{"compound": "TaNbO5", "space_group": "C2/m", "method": "SevenNet-l3i5 (machine-learned potential)", "cell volume per atom [A^3/atom]": 14.3}
{"compound": "NaNiF3", "space_group": "Cmcm", "method": "MACE-MPA-0 (machine-learned potential)", "cell volume per atom [A^3/atom]": 11.7, "experiment": "volume = 11.26 Å³/atom (293 K, diffraction)"}
{"compound": "Zr3HfO8", "space_group": "P-4m2", "system": "+2% biaxial strain in the (001) plane", "method": "PET-OMat-S (machine-learned potential)", "cell volume per atom [A^3/atom]": 11.9}
{"compound": "CuSbBr4", "space_group": "P2/m", "system": "at 4 GPa", "method": "GGA-PBE", "cell volume per atom [A^3/atom]": 26.6}